DFT results

formula; space group; case; functional; remark; result; measured
ordered Zr0.5Ti0.5O2(001) surface; C2/m; 7.2 Å slab; DFT-PBEsol; -; computed direct band gap 3.072 eV; bulk Zr0.5Ti0.5O2 (alloy, Pbcn): band gap = 3.65 eV (diffuse reflectance at room temperature)
Hf2InC MAX phase; P63/mmc; substitutional O on the C site, 1 out of 8; DFT (r2SCAN); -; substitutional energy -2.50 eV; -
C54 TiSi2(010) surface; -; 8.1 Å slab; DFT (LDA); -; work function Φ 4.75 eV; TiSi2 (Fddd): work function = 3.95 eV
Ga4Al2AsN3P2; C2; -; PBEsol+D3(BJ); -; computed band gap 0.21 eV; -
ScBiSb2Se3Te3; -; Sn substituting for Sb (next to 2 Se and 4 Te) in a sheet, 1 in 4; vdW-DF-cx; doubtful; "total magnetic moment per cell 0.284 Bohr magnetons; largest atomic spin magnetic moment 0.042 Bohr magnetons"; -
NaLiSe; F-43m; (110) surface, 18.4 Å film; DFT-PBE; doubtful: the cells may differ in a second way, such as a distortion that only some of them made, so their differences needn't come from the stated change; electron affinity (EA) 2.16 eV; -
BiSbS2Br2; Pmn21; -; PBE+D4; doubtful: it includes the strain energy of another functional's geometry; mixing enthalpy with respect to Pnma SbSBr and Pnma BiSBr -1.803 meV per atom; -
cubic NiO(110) surface; -; 7.4 Å slab; optB86b-vdW; "not the ground state; doubtful: it includes the strain energy of another functional's geometry"; surface energy 1.18 J m⁻²; -
La4AgHgCu2Sb8; I-42m; -; DFT-PBE; -; mixing enthalpy with respect to P-4m2 La2AgCuSb4 and P-4m2 La2HgCuSb4 -11.50 meV per atom; -
MoSeTe; P63mc; 2D slab, 2-layer stack; optB86b-vdW; -; computed direct band gap 0.874 eV; -
Hf3MoN4; Pmn21; -; DFT (r2SCAN); -; average DOS within approximately ±0.4 eV of the Fermi level 0.338 states/eV per atom; -
Cr2GaC MAX phase; -; -; MACE-MPA-0 (machine-learned potential); -; ΔH_f -0.18 eV atom⁻¹; -